- infinite-layer SrCuO2 in P4/mmm, -1.5% uniaxial strain along [001]: r2SCAN meta-GGA volume 13.0 A^3/atom
- K2SrCdSb2 in No. 115, on the lattice of Rb2SrCdSb2: HSE06 hybrid DFT calculated E_gap 1.02 eV
- Ca2NiPdO6 in No. 146: r2SCAN meta-GGA heat of formation -1.74 eV/atom
- ilmenite-type LiNbO3, +1.5% uniaxial strain along [1-100]: r2SCAN meta-GGA volume 11.1 A^3/atom; vs measured: unstrained LiNbO3 (R-3): volume = 11.26 Å³/atom (diffraction)
- Hf4CoNi3Si4 in No. 25: vdW-DF2 density of states N(E) averaged over approximately EF ± 0.4 eV 0.522 states/eV per atom
- Na2MgZrSeS3 in C2/m, C2/m order with 44% unlike pairs: BEEF-vdW (remark: doubtful: it includes the strain energy of another functional's geometry) ΔE relative to the Pm configuration 0.198 meV per atom
- PtB in No. 63: PET-MAD-S 1.6 (machine-learned potential) volume 10.9 A^3/atom; vs measured: PtB (P63/mmc): volume = 9.91 Å³/atom (diffraction)
- WZnSi2 in No. 119: SevenNet-0 (machine-learned potential) lowest zone-center optical phonon frequency (negative if imaginary) 43.27 cm⁻¹